First-principles data

Cd₉InSb₂ in P3̄m1 was studied in MACE-MPA-0 (machine-learned potential) (remark: without LO-TO splitting), where its ω_max(Γ) equals 126 cm-1.
orthorhombic NiSi in Pnma (+0.75% axial strain in the [010] direction) was studied in HSE06, where its density of states within about 0.2 eV of the Fermi energy equals 0.179 states/eV per atom, its strain energy E_s equals 0.367 meV/atom and its stress along the uniaxial loading direction (positive for tension) equals 1.141 GPa.
Within PBEsol+DMFT, Co₂AlSi₂ in P3̄m1 is found to have a maximum PM-phase persistent d-shell moment of 0.038 Bohr magnetons, a maximum short-time (τ = 0) d-shell moment of 1.285 Bohr magnetons and a mass enhancement m*/m of 1.184.
Ca₂Rh in Fm3̄m was studied in PBEsol, where its calculated E_g equals 0.00 eV.
Mg₂Ge₄S₃Se₃ in Cm was studied in r2SCAN, where its m_e* equals 0.24 m_0.
VNi2Ag in P4/mmm was studied in PBEsol, where its E_f equals 0.00 eV per atom.
Within HSE06, InGaPAs in R3m (-4.5% biaxial strain in the (0001) plane) is found to have an out-of-plane strain ε_⊥ for the (0001) orientation of 2.387 %.
B₂CS in I4̄2d was studied in PET-OMat-S (machine-learned potential), where its elastic tensor component C44 equals 228.1 GPa, its Hill-averaged Poisson ratio equals 0.133, its v_L (polycrystal) equals 12.71 km s⁻¹, its polycrystalline transverse sound velocity equals 8.274 km s⁻¹ and its Debye temperature from elastic wave velocities equals 1305 K.
Hg₂SnGeP₄ in I4̄ was studied in SCAN+rVV10, where its volume per atom equals 23.4 Å³ per atom.
Within r2SCAN+D3(BJ), AuSeO₃ in P1̄ is found to have a calculated minimum direct band gap of 0.595 eV.
Within MACE-MPA-0 (machine-learned potential), Ta₃Mn₂Fe in P4/mmm (keeping the V₃Mn₂Fe lattice) is found to have a lowest q = 0 optical phonon frequency ν_opt (minus sign if imaginary) of 100.5 cm-1.
LiMg2AlTe4 in I-42m (at 1.5 GPa) was studied in PBEsol (remark: without LO-TO splitting), where its ω_max(Γ) equals 336 cm-1.
Within PBEsol, TiV₂ in I4/mmm is found to have a Debye temperature from elastic wave velocities of 358.4 K.
RaB2H6 in R3m was studied in N12, where its average high-frequency dielectric constant equals 3.095, its static refractive index n(0) averaged over directions equals 1.759 and its Δn (n_e − n_o) equals -0.019.
Within PBEsol, Cs₂SnCl₂I₂ in I4/mmm (remark: doubtful) is found to have an average high-frequency dielectric constant of 4.869 and a static refractive index n(0) averaged over directions of 2.207.
Within DD-PBE0, AsSeCl in C2/m is found to have a calculated minimum direct band gap of 1.977 eV.
trirutile ZnTa₂O₆ was studied in AM05, where its directionally averaged hole effective mass (harmonic mean) equals 1.900 m_0.
Within PET-OMAD-S (machine-learned potential), BeTe in F4̄3m (biaxial ε_∥ = -1.2%, (110) plane) is found to have a volume per atom of 21.7 Å³ per atom.
AgAl₂AsSe₂ in I4̄m2 was studied in r2SCAN, where its lowest q = 0 optical phonon frequency ν_opt (minus sign if imaginary) equals 41.19 cm-1.
Within PET-OMat-S+D3(BJ) (machine-learned potential), MgZn₄S₃Te₂ in Imm2 is found to have a lowest q = 0 optical phonon frequency ν_opt (minus sign if imaginary) of 35.29 cm-1.
Zn4SSe3 in Cm was studied in r2SCAN+rVV10, where its calculated minimum direct band gap equals 1.972 eV.
Within PBEsol, ScPtLi₂ in P4/mmm (10 GPa) is found to have a volume per atom of 14.5 Å³ per atom.
Within LDA, Ca₂ZnO₃ in P3̄m1 is found to have a lowest q = 0 optical phonon frequency ν_opt (minus sign if imaginary) of 105.1 cm-1, an average high-frequency dielectric constant of 4.290, a static refractive index n(0) averaged over directions of 2.071 and a Δn (n_e − n_o) of -0.043.
HfTiAu₂ in P4mm was studied in r2SCAN, where its density of states within about 0.2 eV of the Fermi energy equals 0.489 states/eV per atom and its average v_F equals 4.609 10⁵ m/s.
MgSc₃C in Pm3̄m was studied in LDA, where its E_f equals -0.34 eV per atom.
Within HISS, InBi in F-43m is found to have a calculated E_g of 0.00 eV.
Ra₂ZrSnO₆ in Fm3̄m was studied in LC-ωPBE, where its calculated E_g equals 11.22 eV.
ZrV4Mo in F-43m was studied in HSE06 (remark: without LO-TO splitting), where its ω_max(Γ) equals 316 cm-1.
Within r2SCAN, BaAuZn₂ in R3m is found to have a density ρ of 7.636 g/cm3, a ⟨d_NN⟩ of 2.797 Å, an a of 4.500 Å, a lattice parameter c of 17.30 Å and a mean Au-site bond distance (CN = 6) of 2.683 Å.
Within r2SCAN, MoP in P-6m2 (remark: without LO-TO splitting) is found to have an ω_max(Γ) of 409 cm-1. Experimentally, it has a highest zone-centre phonon of 409 cm⁻¹ (single crystal, Raman at room temperature).
Within r2SCAN, InAl₅As₄P₂ in P3m1 is found to have a calculated minimum direct band gap of 2.151 eV.
PdS₂F in C222₁ was studied in PBEsol, where its volume per atom equals 16.0 Å³ per atom.